Simulation summary

| crystal | space group | case | functional | result | observed |
|---|---|---|---|---|---|
| HfTaSe₂Te₂ | Pm | 2D sheet, 2-layer slab | GGA-PBEsol | density of states within about 0.2 eV of the Fermi energy 0.478 states/eV per atom | - |
| TiNbSiGe | Cm | (010) facet, 5.4 Å thick film | r²SCAN | work function φ 4.2 eV | - |
| Hg₂Zn₂Se₂TeS | R3m | - | GGA-PBE | volume per atom 28 Å³ per atom | - |
| NaCl-type SrO | - | - | WC | formation energy -2.8 eV per atom | formation enthalpy = -3.068 eV/atom (298 K, Kubaschewski thermochemical tables) |